compound & space group & system & method & remark & calculated electronic band gap [eV] & experiment \\
\hline
monoclinic ordered Mg0.5Hg0.25Zn0.25S & No. 6 & - & HSE06@PBE & - & 2.35 & - \\
rhombohedral MnFePtNi & No. 160 & - & r2SCAN meta-GGA & not the ground state & 0.00 & - \\
Cs2PdC2 & P-3m1 & - & HSE06 hybrid DFT & - & 2.56 & - \\
rhombohedral AgInTe2 (silver indium ditelluride) & No. 160 & (11-20) surface, film thickness 8.8 Å & revPBE & - & 0.22 & bulk AgInTe2 (chalcopyrite, I-42d): band gap 0.95 eV (thermal gap at 0 K) \\
trigonal B3AlN4 & No. 156 & (11-20) surface, film thickness 6.7 Å & HSE06@PBE & - & 3.50 & - \\
CuAl5 & - & thin film exposing the (001) face, thickness ≈ 13 Å, indexed as {111} in the underlying cubic cell, Pt substituted for the outermost Al & DFT (PBE) & - & 0.00 & - \\
cubic TiGa3 & No. 221 & (111) surface, film thickness 6.8 Å & DFT-LDA & - & 0.00 & bulk TiGa3 (tetragonal, I4/mmm): band gap 0 eV (a metal, no gap) \\
TiSnS4 & Imma & (110) surface, 7.6 Å film & DFT (PBE) & - & 0.62 & - \\
tetragonal CsTlClI & No. 99 & (110) surface, film thickness 10.6 Å & DFT (PBE) & - & 2.92 & - \\
hexagonal BiTeI (bismuth tellurium iodide) & No. 186 & atomically thin sheet, 2 monolayers & PBE0@PBE & - & 2.29 & bulk BiTeI (P3m1): optical gap 0.46 eV (light polarised E parallel to c, possibly direct transition) \\
trigonal ordered Mg0.25Zn0.75O & No. 156 & (11-20) surface, film thickness 4.9 Å & HSE06@PBE & - & 3.65 & Mg0.25Zn0.75O (alloy, wurtzite, P63mc): band gap 3.8 eV (film, 300 K, optical absorption) \\
TiZn & - & thin film exposing the (110) face, about 9 Å thick, with aluminum in place of the outermost zinc & DFT (PBEsol) & - & 0.00 & - \\